Cu2ZnSnSe4 [I-42m] by LAK -> unit-cell parameter a 5.788 Å, lattice parameter c 11.657 Å; vs experimental value: a = 5.688, c = 11.401 Å (powder XRD)
fluorite ZrO₂ by BEEF-vdW -> E_f -3.36 eV/atom; vs experimental value: ZrO2 (monoclinic, P21/c): formation enthalpy -1100 kJ/mol (298 K)
WAl₄ [Cm, #8] by HSE06+D3 -> magnetic moment 0.03 μB per atom
Sc₃CrO₆ [R3̄, #148] by r²SCAN0 (remark: in its own antiferromagnetic order) -> magnetic moment 0.00 μB per atom
Cd₂SiO₄ [Fddd, #70] by vdW-DF3-opt2 -> compression modulus 122 GPa; vs experimental value: bulk modulus 119.5 GPa (thenardite structure, high-pressure structure refinement)
B2 CsBr by r²SCAN -> static ε_r 7.2; vs experimental value: static permittivity 6.67
CrCl₂ [Pnnm, #58] by rVV10 -> E_f -1.11 eV/atom; vs experimental value: formation enthalpy -395 kJ/mol, or -1.36 eV/atom (standard enthalpy)
half-Heusler TiPtSn [F4̄3m, #216] by HSE -> average volume per atom 19.5 Å3/atom; vs experimental value: volume 19.48 Å³/atom (diffraction)
B2 TlCl by rVV10 -> average volume per atom 28.4 Å3/atom; vs experimental value: volume 29.68 Å³/atom (diffraction)
chalcopyrite AgGaSe₂ by r²SCAN -> E_f -0.54 eV/atom; vs experimental value: formation enthalpy -239.4 kJ/mol (298 K, EMF)
2H-MoSe₂ by r²SCANh -> G_iso 26.2 GPa, E_iso 63.5 GPa, isotropic Poisson's ratio 0.210, elastic constant C11 181 GPa, elastic constant C12 44.7 GPa, elastic constant C13 5.1 GPa; vs experimental value: C11 191 GPa (single crystal, micro-Brillouin light scattering), C12 49 GPa (single crystal, micro-Brillouin light scattering)
rock-salt BaSe [Fm-3m] by AM05 -> compression modulus 38 GPa; vs experimental value: bulk modulus 36 GPa (rock-salt)